According to PBEsol+D3, C22H14N2 in #14 (at 2 GPa) has an atomic volume of 7.9 Å³ per atom. In experiments on C22H14N2 (P21/c) at ambient pressure, the volume is 9.59 Å³/atom (293 K, diffraction).
According to hybrid DFT (HSE06), NbFe2Co8 in C2/m has a D(E) averaged from about 0.4 eV below to about 0.4 eV above E_F of 0.383 states/eV per atom, a spin polarisation near the Fermi level of -35.30 % and a maximum site-projected spin moment of 3.208 μB.
According to MN15-L, HfTi2C2 in #156 has a D(E) averaged from about 0.2 eV below to about 0.2 eV above E_F of 0.318 states/eV per atom.
According to rev-vdW-DF2, NbS2 in R-3m (-3% uniaxial strain along [11-20]) has an atomic volume of 19.4 Å³ per atom.
According to DFT (r2SCAN), PbTiP2O8 in #12 (in the unit cell of CaTiP2O8) has a directionally averaged hole effective mass (harmonic mean) of 1.032 m_0.
According to SevenNet-0+D3(BJ) (machine-learned potential), C8H4Br2O2 in #15 has an E_form of -0.12 eV per atom.
At the DFT (PBEsol) level, VO2(R) (+3% [110] uniaxial strain, lateral dimensions fixed) shows a total magnetic moment per atom of 0.33 Bohr magnetons per atom.
At the r²SCAN+rVV10 level, MoTi2S4Se2 in P-3m1 shows an atomic volume of 19.6 Å³ per atom.
According to WC, InBiS2 in #166 (+2.4% equibiaxial strain in (0001)) has a D(E) averaged from about 0.2 eV below to about 0.2 eV above E_F of 0.154 states/eV per atom, a mean Fermi velocity ⟨v_F⟩ of 10.46 10⁵ m/s, a ΔE vs. the undeformed cell of 10.01 meV per atom and an average in-plane stress (tensile positive) of 2.461 GPa.
According to SevenNet-0 (machine-learned potential), Zn4N in #221 has a lowest optical phonon frequency at Γ (imaginary shown as negative) of -78.32 cm^-1.
According to DFT (PBEsol), Fe4Pd3Pt2 in #44 has a D(E) averaged from about 0.2 eV below to about 0.2 eV above E_F of 1.020 states/eV per atom, a spin polarisation near the Fermi level of -56.92 % and a maximum site-projected spin moment of 2.930 μB.
At the DFT (PBEsol) level, Li3MoO3H3 in #146 shows a bulk modulus of 49 GPa.
At the HSE06+D3 level, C8H6O4S2W in #2 shows an a-axis lattice constant of 6.905 angstrom, a unit-cell parameter b of 7.662 angstrom, a lattice parameter c of 12.28 angstrom, a D_calc of 2.396 g/cm3, a mean NN distance of 1.241 angstrom and a shortest O–neighbor distance in the first coordination shell of 1.145 angstrom. Measurements on it find a = 6.878, b = 7.6, c = 12.318 Å (single crystal, 100 K, single-crystal X-ray diffraction, on the paper's own axes).
At the DFT (PBEsol) level, BaCaP in #129 shows an atomic volume of 28.8 Å³ per atom.
At the r²SCAN+D3(BJ) level, C18H16S2 in #14 (at 4.5 GPa) (remark: doubtful) shows a directionally averaged hole effective mass (harmonic mean) of 2.526 m_0.
According to DFT (r2SCAN), Fe3Ir in #194 (under biaxial strain of +3% in the (0001) plane, other dimensions fixed) has a D(E) averaged from about 0.2 eV below to about 0.2 eV above E_F of 1.327 states/eV per atom and an average in-plane stress (tensile positive) of 19.99 GPa.
According to DFT (r2SCAN), Ru2CuAl6 in #12 (at 5 GPa) has a calculated bandgap of 0.00 eV.
At the DFT (PBEsol) level, BaCuTiH6 in #216 shows a D(E) averaged from about 0.2 eV below to about 0.2 eV above E_F of 0.852 states/eV per atom, a spin polarisation near the Fermi level of 87.27 % and a maximum site-projected spin moment of 0.700 μB.
At the HISS level, C5H5NTe3 in P-1 (+1.2% biaxial strain in the (001) plane) shows a calculated bandgap of 0.97 eV.
According to DFT-LDA, Ti5Ir4Al in #123 has an E_form of -0.72 eV per atom.
At the hybrid DFT (HSE06) level, CaMoO4 in #88 (at 16 GPa) shows an atomic volume of 11.4 Å³ per atom. Measurements on CaMoO4 (I41/a) at ambient pressure find a volume of 12.98 Å³/atom (diffraction).
According to PET-OMat-S (machine-learned potential), Cd2Hg5S4Se3 in #160 has an elastic stiffness coefficient c44 of 13.52 GPa, a ν_H of 0.347, a v_L (polycrystal) of 3.174 km s⁻¹, a polycrystalline transverse sound velocity of 1.538 km s⁻¹ and a Debye temperature from elastic constants of 168.8 K.
According to hybrid DFT (HSE06), Pd2AgGe in P4/mmm (on the lattice of Pd2AgSn) has a D(E) averaged from about 0.2 eV below to about 0.2 eV above E_F of 0.452 states/eV per atom and a mean Fermi velocity ⟨v_F⟩ of 6.621 10⁵ m/s.
According to DFT (PBEsol), TiMo3 in #225 (+2% equibiaxial strain in (111)) has a D(E) averaged from about 0.2 eV below to about 0.2 eV above E_F of 0.791 states/eV per atom, a mean Fermi velocity ⟨v_F⟩ of 5.645 10⁵ m/s, a ΔE vs. the undeformed cell of 10.45 meV per atom and an average in-plane stress (tensile positive) of 5.864 GPa.
According to DFT (r2SCAN), TiZnPb2 in #123 has a bulk modulus of 70 GPa.
According to CHGNet 0.3.0 (machine-learned potential), MnCu2SO6 in R3 (remark: without LO-TO splitting) has a highest Γ-point phonon frequency of 681 cm^-1.
According to HISS, AlGa4NP4 in R3m (-1.5% biaxial strain in the (0001) plane) has a calculated bandgap of 1.31 eV.
According to DFT (PBEsol), HfTiCSi in Pm (+1% biaxial strain in the (100) plane) has a D(E) averaged from about 0.2 eV below to about 0.2 eV above E_F of 0.401 states/eV per atom, a ΔE vs. the undeformed cell of 2.733 meV per atom and an average in-plane stress (tensile positive) of 3.183 GPa.
According to WC, RbVS2 in #166 (remark: doubtful: it includes the strain energy of another functional's geometry) has an E_form of -1.03 eV per atom.
According to rev-vdW-DF2, W2Re3S6Se4 in #8 (at 4 GPa) has an atomic volume of 17.6 Å³ per atom.
At the SCAN level, GaAl4PAs4 in Imm2 shows a calculated bandgap of 1.67 eV.
According to DFT (PBEsol), RbScTe2 in #166 has a directionally averaged hole effective mass (harmonic mean) of 0.268 m_0.